First-principles data

AgTeF6 (space group Fm-3m) | DFT (r2SCAN) | mass density: 3.65 g/cm³ | formation energy with respect to competing phases: 93 meV atom⁻¹ | E_coh: 3.17 eV/atom | N(E_F): 0.18 per eV per atom
CrOsBr8 (space group P2, No. 3) | r2SCAN+rVV10 | heat of formation: -0.51 eV/atom
KLiNiP2 (space group Cmcm, No. 63) | DFT (r2SCAN) | net magnetic moment μ: 0.00 Bohr magnetons per atom
SrMoO3 (strontium molybdate(IV)) (space group P21/m, No. 11) | r2SCAN+U+rVV10 | V/N: 12.7 Å^3/atom
TlBiS2 (thallium bismuth sulfide) (space group R-3m, No. 166) | HSE06 with spin-orbit coupling | theoretical energy band gap: 0.26 eV; vs expt.: band gap = 0.4 eV
Bi2O3 (bismuth(III) oxide) (space group Cmc21, No. 36) | DFT-PBE | net magnetic moment μ: 0.00 Bohr magnetons per atom
zircon-type scandium phosphate (space group I41/amd, No. 141) | DFT (r2SCAN) | mass density: 3.69 g/cm³ | formation energy with respect to competing phases: -154 meV atom⁻¹ | E_coh: 6.29 eV/atom; vs expt.: density = 3.7 g/cm³ (tetragonal)
FePdGe2 (space group P21/m) | DFT (r2SCAN) | heat of formation: -0.17 eV/atom
ScHf2TiN5 (space group Cm, No. 8) | r2SCAN+rVV10 | mass density: 7.64 g/cm³ | E_coh: 7.08 eV/atom
Li2Mo5Ga (space group I4/mmm, No. 139) | DFT-PBE | heat of formation: 0.39 eV/atom
RbCoO2 (space group I-42d, No. 122) | r2SCAN+U+rVV10 | theoretical smallest valence-to-conduction band separation at the same k-point: 1.31 eV
Li5Pd (space group P63/mmc, No. 194) | DFT-PBE | V/N: 17.1 Å^3/atom
Lu2TeO6 (lutetium tellurate) (space group P42/mnm, No. 136) | DD-r2SCANH with spin-orbit coupling | theoretical energy band gap: 5.95 eV
ZrBr (zirconium monobromide) (space group Pnma, No. 62) | DFT-PBE | net magnetic moment μ: 0.00 Bohr magnetons per atom
HfRh3B (space group Pm-3m), (100) surface | DFT (r2SCAN) | surface energy per unit area: 2.28 J/m^2
Mn3O2Cl2 (space group R-3m, No. 166) | r2SCAN+rVV10 | mass density: 4.28 g/cm³ | E_coh: 4.39 eV/atom
TaWO2Cl5 (space group Immm) | r2SCAN+rVV10 | V/N: 21.6 Å^3/atom
CsBa2Cr2F11 (space group I4/mmm, No. 139) | r2SCAN+U | mass density: 4.34 g/cm³
TlGa4AsP4 (space group R3m, No. 160) | r2SCAN+rVV10 | mass density: 5.19 g/cm³ | formation energy with respect to competing phases: 96 meV atom⁻¹ | E_coh: 3.49 eV/atom
Li2MnTeSe (space group I212121) | DFT (r2SCAN) | heat of formation: -1.06 eV/atom
BiOF (bismuth oxyfluoride) (space group Pnma, No. 62) | DFT (r2SCAN) | heat of formation: -1.93 eV/atom
vacancy-ordered double perovskite rubidium hexabromopalladate (space group Fm-3m, No. 225) | r2SCAN+rVV10 | V/N: 30.6 Å^3/atom; vs expt.: volume = 27.94 Å³/atom (diffraction)
Pd2BeAl (space group P4/mmm, No. 123) | DFT (r2SCAN) | heat of formation: -0.70 eV/atom
FeV2S4 (space group C2/m, No. 12) | DFT (r2SCAN) | heat of formation: -1.02 eV/atom
FeRuO4 (space group Cmmm) | r2SCAN+U | mass density: 5.82 g/cm³ | formation energy with respect to competing phases: -17 meV atom⁻¹ | N(E_F): 0.13 per eV per atom
VO(AsO4) (vanadyl arsenate) (space group P4/n, No. 85) | r2SCAN+U | heat of formation: -1.82 eV/atom
LiGdW2O8 (lithium gadolinium tungstate) (space group P2/c, No. 13) | hybrid DFT (HSE06) | theoretical smallest valence-to-conduction band separation at the same k-point: 5.14 eV | mass density: 7.73 g/cm³
FeVMoO7 (space group P-1) | r2SCAN+U | mass density: 3.63 g/cm³
Nd2O2S (neodymium oxysulfide) (space group P-3m1, No. 164) | DFT (r2SCAN) (remark: 4f moments left out) | net magnetic moment μ: 0.00 Bohr magnetons per atom
Cu3Ru4O12 (space group Cmmm, No. 65) | DFT (r2SCAN) | heat of formation: -0.93 eV/atom
Ta3C2N (space group R3m) | DFT (r2SCAN) | mass density: 14.69 g/cm³ | E_coh: 8.13 eV/atom | N(E_F): 0.256 per eV per atom
BaCuSb (space group P63/mmc) | HSE06 with spin-orbit coupling | theoretical energy band gap: 0.07 eV